Formula	Symmetry	System	Functional	Result	expt.
LiGeI3	P3m1	-	r2SCAN+D4	average volume per atom 34.9 Å³/atom	-
F3 Fe2 O8 S2	P1̄	-	r2SCAN+U	D_calc 2.76 g/cm3	-
RbAgCrF6	F-43m	-	r2SCAN+U	calculated band-gap energy 0.31 eV	-
Lu1 Mg1 Tl1	P6̄2m	-	r2SCAN	modulus of rigidity 47 GPa; Young's modulus of elasticity 112 GPa	-
La2CoSnO6	P21/c	-	r2SCAN+U	net spin moment 0.00 μB per atom	-
cubic perovskite CsSrCl₃	-	nonmagnetic calculation	r2SCAN	enthalpy of formation -2.62 eV atom⁻¹	-
Br5 Cs1 Ra2	I4/mcm	-	PBE	average volume per atom 42.4 Å³/atom	-
Co1 Fe3 K1 O7	P3	-	PBE+U	average volume per atom 13.4 Å³/atom	-
HeK2SiF6	Fm-3m	-	r2SCAN+rVV10, from the elastic constants	v_L (polycrystal) 4.10 km s⁻¹; S-wave velocity V_S of the polycrystalline aggregate 2.18 km s⁻¹; Θ_D (elastic) 301 K	-
Al2 Ni1 Zr1	Cmcm	-	r2SCAN	B_0 139 GPa	-
Cl12 Ga2 Mn5	Pm	-	r2SCAN+U+rVV10	enthalpy of formation -1.40 eV atom⁻¹	-
Al1 Cr2 K1 O8	P3̄m1	-	r2SCAN	D_calc 2.84 g/cm3; energy relative to competing phases -36 meV/atom; cohesive energy 5.07 eV atom⁻¹	-
C4 Ta3 W2	P3̄m1	-	r2SCAN	average volume per atom 11.6 Å³/atom	-
Fe2 O12 Sr3 W2	P4̄	-	r2SCAN+U	D_calc 6.45 g/cm3	-
Ba1 Cu1 K7 Na1	P3̄m1	-	r2SCAN	D_calc 1.31 g/cm3; energy relative to competing phases 16 meV/atom; cohesive energy 1.29 eV atom⁻¹; DOS at E_F 0.70 per eV per atom	-
Li3Bi-type Na₃N	-	-	HSE06	calculated band-gap energy 0.69 eV	-
S2O3Cl3	C2	-	r2SCAN+D4	net spin moment 0.00 μB per atom	-
Ge1 Mn1 V1	P6̄2m	-	r2SCAN	modulus of rigidity 41 GPa; Young's modulus of elasticity 110 GPa	-
Al3 As2 Li3 Sb2	F4̄3m	-	r2SCAN	D_calc 3.72 g/cm3; cohesive energy 3.05 eV atom⁻¹	-
Al1 In1 Mg1 Te4	I4̄	-	HSE06	calculated band-gap energy 1.81 eV	-
Cr2 O6 Re1	P4₂/mnm	-	r2SCAN	maximum local moment m_max 2.38 Bohr magnetons; magnetic polarization J 0.89 T	ordered moment 1.63 μB (for Cr, 2 K, neutron powder diffraction)
Cl4 Cs1 O1 U1	P4/m	-	r2SCAN	D_calc 3.86 g/cm3; energy relative to competing phases -21 meV/atom; cohesive energy 4.48 eV atom⁻¹	-
B4 Eu1 Ni2 Ru2	P4₂	-	PBE	maximum local moment m_max 6.50 Bohr magnetons; magnetic polarization J 0.75 T; magnitude of the spin polarization at the Fermi level 26 %; E(lowest non-FM order) − E(FM) 2 meV per magnetic atom	-
Cr1 Cs2 Se2	Ibam	-	r2SCAN+rVV10	D_calc 4.46 g/cm3; cohesive energy 3.25 eV atom⁻¹	-
Cl4 P1	Cm	-	r2SCAN+D4	D_calc 1.96 g/cm3; energy relative to competing phases 37 meV/atom	-
Rb₃(OH)₃·2H₂O	Pm	-	HSE06	calculated direct band gap 5.63 eV	-
F6 Na2 Zr1	Fm3̄m	-	HSE06	calculated direct band gap 8.08 eV; D_calc 2.93 g/cm3; energy relative to competing phases 228 meV/atom	-
O3 Re1 Sr1	R3̄c	transition: Néel	PBE linear response, mean field	mean-field Néel temperature T_N from linear-response theory 1201 K	-
ordered Ge₀.₂₅Si₀.₇₅C	Pmn2₁	-	PBE	calculated band-gap energy 2.38 eV	-
Li7 P5	I4̄2m	-	r2SCAN	net spin moment 0.00 μB per atom	-
Au1 P1 Se1	R3̄	-	r2SCAN	D_calc 5.42 g/cm3; energy relative to competing phases 78 meV/atom; cohesive energy 3.18 eV atom⁻¹	-
Ag1 Se2 Sn1	R3̄m	-	HSEsol	calculated band-gap energy 0.00 eV	-